Calculated properties

Fe3CoPt4Ni4 in #25 by EAM (force field) → arithmetic mean of the Voigt and Reuss shear moduli 51.36 GPa, E_VRH 141.3 GPa, VRH Poisson's ratio 0.375, v_L (polycrystal) 4.243 km s⁻¹, shear sound speed (polycrystalline) 1.896 km s⁻¹, Debye characteristic temperature from elastic data 278.0 K
TaW2N3 in #190, biaxial ε_∥ = -1.2%, (0001) plane by GGA-PBEsol → calculated electronic band gap 0.00 eV
C15 NbCo2 in #227, biaxial ε_∥ = -0.75%, (110) plane by GGA-PBE → N(E) within ~0.2 eV of E_F 1.616 states/eV per atom, strain energy per atom 2.113 meV/atom, mean in-plane normal stress in the tension-positive convention -3.378 GPa
Au2Cu2In3Sn in #25, biaxial ε_∥ = -1%, (010) plane by PET-OMat-S (machine-learned potential) → strain energy per atom 1.191 meV/atom, mean in-plane normal stress in the tension-positive convention -0.937 GPa
spinel FeCr2O4, [110] axis strained uniaxially by +1% by GGA-PBEsol → net spin moment 0.28 μB per atom; vs expt.: unstrained FeCr2O4 (spinel, Fd-3m): saturation moment per atom = 0.12 μB (4 K)
ordered Sn0.375Si0.125Ge0.5 in #38, [001] axis strained uniaxially by -0.8% by GGA-PBE → N(E) within ~0.2 eV of E_F 0.093 states/eV per atom, strain energy per atom 0.341 meV/atom, stress along the uniaxial loading direction (positive for tension) -0.473 GPa
Ge2N2O in Cmc21, +2% biaxial strain in the (100) plane by DFT-LDA → hole effective mass (harmonic mean over directions) 1.401 mₑ, strain energy per atom 5.942 meV/atom, mean in-plane normal stress in the tension-positive convention 3.556 GPa
Co4PtSi10 in #12 by r²SCAN → enthalpy of formation -0.43 eV atom⁻¹
BaPbV2Se6 in #187 by PW91 → N(E) within ~0.2 eV of E_F 0.780 states/eV per atom, spin polarization near E_F 72.12 %, maximum local spin moment 1.067 Bohr magnetons
Hg4SSeTe2 in #156, [0001] axis strained uniaxially by +1.6% by GGA-PBE → strain energy per atom 1.326 meV/atom, stress along the uniaxial loading direction (positive for tension) 0.827 GPa
PbZn2S2Se in P3m1 by WC → m_e* 1.23 mₑ
Ga4Te2SeS in P3m1 by DFT-LDA → elastic constant C33 31.45 GPa, elastic constant C44 8.94 GPa, VRH Poisson's ratio 0.273
ZrPtSi in Pnma by GGA-PBE → a 6.652 Å, b 3.924 Å, c-axis lattice parameter 7.608 Å, ρ 10.52 g/cm3, mean nearest-neighbour distance 2.588 Å, shortest center-to-vertex distance in the Zr coordination polyhedron 2.775 Å; vs expt.: a = 6.597, b = 3.902, c = 7.539 Å (quoted from experiment, on the paper's own axes)
Ca2AuN in #225, at 2.5 GPa by HSE06@PBE → calculated lowest direct band-gap energy E_dir 1.167 eV
TbH2 in #225, biaxial ε_∥ = -1.5%, (111) plane by GGA-PBEsol (remark: not the ground state; doubtful: the cells may differ in a second way, such as a distortion that only some of them made, so their differences needn't come from the stated change) → N(E) within ~0.2 eV of E_F 3.265 states/eV per atom
PtPdNi2 in #12 by SevenNet-0 (machine-learned potential) → arithmetic mean of the Voigt and Reuss shear moduli 62.64 GPa, E_VRH 170.7 GPa, VRH Poisson's ratio 0.362, v_L (polycrystal) 4.742 km s⁻¹, shear sound speed (polycrystalline) 2.204 km s⁻¹, Debye characteristic temperature from elastic data 310.4 K
Mg2LaPt9 in #166 by GGA-PBEsol → atomic volume 17.6 Å³ per atom
ferroelectric LiNbO3 in R3c, -1% uniaxial strain along [11-20] by PET-OMAD-S (machine-learned potential) (remark: without LO-TO splitting) → highest Γ-point phonon frequency 866 cm⁻¹; vs expt.: unstrained LiNbO3 (R-3): highest zone-centre phonon = 738 cm⁻¹ (powder, Raman scattering)
Mg2SnSiAs4 in I-4 by PBE0 → calculated lowest direct band-gap energy E_dir 2.508 eV
GeS in #160 by GGA-PBEsol → elastic constant C33 60.49 GPa, elastic constant C44 54.60 GPa, VRH Poisson's ratio 0.205, v_L (polycrystal) 4.856 km s⁻¹, shear sound speed (polycrystalline) 2.957 km s⁻¹, Debye characteristic temperature from elastic data 362.2 K
SrAs2O6 in P-31m, on the lattice of CaAs2O6 by r²SCAN → calculated electronic band gap 4.70 eV
L12 LuAl3 by GGA-PBEsol → atomic volume 18.1 Å³ per atom
Li2TaNbO6 in #146 by AM05 (remark: doubtful: it includes the strain energy of another functional's geometry) → enthalpy of formation -2.59 eV atom⁻¹
GeBi2Te4 in #119 by SevenNet-l3i5 (machine-learned potential) → atomic volume 34.2 Å³ per atom; vs expt.: GeBi2Te4 (R-3m): volume = 29.61 Å³/atom (diffraction)